Computed values

Mn<sub>6</sub>ScGe<sub>6</sub> [P6/mmm, no. 191], antimony incorporated on the germanium sublattice (site 3 of 3), 1 out of 18
functional: PBEsol
density of states within about 0.4 eV of the Fermi energy: 0.572 states/eV per atom
spin polarisation of the electronic states near the Fermi level: 7.54 %
net μ<sub>spin</sub> per cell: 33.23 μ_B
largest single-site spin moment (m<sub>max</sub>): 1.995 μ_B

RhMnTiHf [P4mm, no. 99], neutral hafnium-on-titanium antisite defect, cell size N<sub>atoms</sub> = 32
functional: PBEsol
density of states within about 0.4 eV of the Fermi energy: 0.435 states/eV per atom

VBr<sub>2</sub>I [Cmcm, no. 63], selenium incorporated on the bromine sublattice, 1 out of 16
functional: r2SCAN+D3(BJ)-ATM
remark: doubtful: the cells may differ in a second way, such as a distortion that only some of them made, so their differences needn't come from the stated change
density of states within about 0.4 eV of the Fermi energy: 0.337 states/eV per atom
spin polarisation of the electronic states near the Fermi level: 98.30 %

FeSr<sub>2</sub>O<sub>3</sub>F [I4mm, no. 107], ruthenium incorporated on the iron sublattice, 1 out of 4
functional: r2SCAN
computed largest energy gap near the Fermi level: 0.768 eV
computed E<sub>LUMO</sub> − E<sub>HOMO</sub>: 0.768 eV

Ga<sub>3</sub>ZnAu<sub>4</sub>La<sub>2</sub> [C222, no. 21], yttrium incorporated on the lanthanum sublattice, 1 out of 6
functional: PBEsol
density of states within about 0.4 eV of the Fermi energy: 0.546 states/eV per atom

In<sub>2</sub>AuNiPd [P3m1, no. 156]
functional: PBEsol
mean atomic volume: 17.7 Å^3/atom

AuPd<sub>2</sub>Sc<sub>3</sub>Mg<sub>3</sub>, (10-10)-oriented film, approximately 12 Å thick, indexed in the unit cell of the ordered structure
functional: vdW-DF-cx
work function φ: 2.84 eV

TiV4Cr [C2/m], (010) surface, 4.1 Å film
functional: r2SCAN
work function φ: 4.43 eV

PdPt<sub>4</sub>Ru [P4/mmm, no. 123], (110) surface plane, d<sub>slab</sub> = 3.9 Å
functional: optB88-vdW
work function φ: 5.83 eV

MgMoO4 [Cmcm], neutral Cu interstitial, 36-atom cell
functional: BEEF-vdW
computed largest energy gap near the Fermi level: 1.568 eV
computed E<sub>LUMO</sub> − E<sub>HOMO</sub>: 0.341 eV
measured: undoped MgMoO4 (C2/m): band gap = 4.97 eV (single crystal, optical absorption edge)

VNbC [C2/m, no. 12]
functional: r2SCAN
mean atomic volume: 12.6 Å^3/atom

IrPtNi3Al5 [P4mm], (110) surface, 6.2 Å film
functional: SevenNet-0 (machine-learned potential)
surface energy: 1.35 J/m2

PbO<sub>2</sub> [Pnma, no. 62], sodium incorporated on the lead sublattice, 1 out of 8
functional: PBEsol
substitution energy E<sub>sub</sub>: 4.10 eV

Al<sub>2</sub>Cu<sub>4</sub>Ag [I4/mmm, no. 139], (100) surface plane, d<sub>slab</sub> = 6.0 Å
functional: r2SCAN+D3(BJ)-ATM
remark: doubtful: the cells may differ in a second way, such as a distortion that only some of them made, so their differences needn't come from the stated change
density of states within about 0.2 eV of the Fermi energy: 0.292 states/eV per atom

Pt<sub>4</sub>Rh [I4/m, no. 87]
functional: PBEsol
remark: without LO-TO splitting
maximum zone-center phonon frequency (no LO-TO splitting): 192 cm-1

LiCO<sub>2</sub> [P2<sub>1</sub>/c, no. 14]
functional: r2SCAN0
computed largest energy gap near the Fermi level: 6.687 eV
computed E<sub>LUMO</sub> − E<sub>HOMO</sub>: 6.687 eV

Mg3Zn5O8 [Pm]
functional: LDA
remark: doubtful: it includes the strain energy of another functional's geometry
ΔE<sub>mix</sub> vs. R3m ZnO and R3m MgO: -7.975 meV/atom

Cu<sub>2</sub>AgPS<sub>4</sub> [Pmn2<sub>1</sub>, no. 31], cadmium incorporated on the silver sublattice, 1 out of 4
functional: HSE06
computed E<sub>LUMO</sub> − E<sub>HOMO</sub>: 0.000 eV

NiPd<sub>2</sub>Ge<sub>4</sub> [R-3m, no. 166], (11-20) surface plane, d<sub>slab</sub> = 7.7 Å
functional: r2SCAN
average nearest-neighbor distance ⟨d<sub>NN</sub>⟩: 2.393 Å
z<sub>max</sub> − z<sub>min</sub> of the slab's atomic positions: 6.297 Å
minimum interatomic distance: 2.303 Å

GaCd<sub>2</sub>AgTe<sub>4</sub> [I-42m, no. 121]
functional: LDA
computed largest energy gap near the Fermi level: 0.313 eV
computed E<sub>LUMO</sub> − E<sub>HOMO</sub>: 0.313 eV

TlY<sub>2</sub>CsSe<sub>4</sub> [P-6m2, no. 187], (11-20) surface plane, d<sub>slab</sub> = 10.3 Å
functional: HSE06
CBM depth below vacuum: 2.01 eV

La2RuAlO6 [R-3], (11-20) surface, 5.5 Å film
functional: HSE06
computed VBM–CBM gap: 2.82 eV

Al<sub>2</sub>Ga<sub>3</sub>PAs<sub>4</sub> [Cm, no. 8]
functional: optB86b-vdW
computed largest energy gap near the Fermi level: 1.111 eV
computed E<sub>LUMO</sub> − E<sub>HOMO</sub>: 1.111 eV

AgPt<sub>3</sub> [P-6m2, no. 187]
functional: r2SCAN+SOC
density of states within about 0.4 eV of the Fermi energy: 0.966 states/eV per atom